[HSE] Cs5Sc2Ga3S10 in C2/c: calculated direct band gap = 3.98 eV, calculated density = 3.16 g/cm³
[r2SCAN+U] monoclinic Mn3CoMg2O6 in No. 12: net magnetization = 0.00 Bohr magnetons per atom
[the learned potential PET-MAD (at r2SCAN's structures)] cubic Hf2BN in No. 227: formation energy calculated with a machine-learned force field (MLFF) = -1.284 eV per atom, ΔE vs. the mixture or the other trial (MLIP) = 96 meV atom⁻¹, ML-potential pressure P at the DFT lattice parameters = 1 GPa
[r2SCAN+U] monoclinic FeNaCsO3 in No. 15: net magnetization = 0.00 Bohr magnetons per atom
[r2SCAN+rVV10] BiNi3O6 in C2/m: net magnetization = 0.30 Bohr magnetons per atom
[r²SCAN] monoclinic Ga5O6 in No. 12: net magnetization = 0.00 Bohr magnetons per atom
[HSE] BiCuP2Se6 in P-31c: calculated direct band gap = 1.79 eV [observed: band gap 1.2 eV (powder, 295 K, diffuse reflectance)]
[r²SCAN] monoclinic GaNaH3 in No. 14: calculated density = 2.24 g/cm³, crystal binding energy relative to isolated atoms = 2.36 eV per atom